First-principles data

the (110) AuAlGa surface (F-43m) (4.3 Å film) was studied in PBEsol+D3(BJ), where its work function equals 4.54 eV.
A neutral silicon monovacancy (V_Si) in sinoite (Si2N2O) (30-atom cell, from the pure elements) was studied in LAK (remark: doubtful: it includes the strain energy of another functional's geometry), where its formation energy equals 12.81 eV.
Within MACE-MPA-0 (machine-learned potential), Pd substituting for Au in AuSb2 (Pa-3) (1 in 8) is found to have a substitution energy of -0.78 eV.
Within PBE, a sheet of MnFeSe2 (P-4m2) (4 layers) (remark: doubtful) is found to have a work function of 4.46 eV.
A two-dimensional (2D) nanosheet of ZrSSe (Cm) (1 layer) was studied in LDA (remark: doubtful), where its electron affinity equals 5.57 eV.
Within MACE-MPA-0+D3(BJ) (machine-learned potential), a neutral interstitial oxygen atom (O_i) in tsumoite (BiTe) (36-atom cell, Te-rich) is found to have a formation energy of -0.82 eV.
Within PBE, FeAl (Pm-3m) is found to have a density of states within about 0.2 eV of the Fermi level of 1.118 states/eV per atom, a mean Fermi velocity of 3.056 10⁵ m/s, a spin polarisation near the Fermi level of -76.13 % and a largest spin moment on one atom of 0.740 μB. Experiment gives it an ordered moment of 0 μB (for Fe).
Within PBE+D4, In2AsSb (Pmn2_1) (remark: doubtful: it includes the strain energy of another functional's geometry) is found to have a formation energy of -0.10 eV per atom.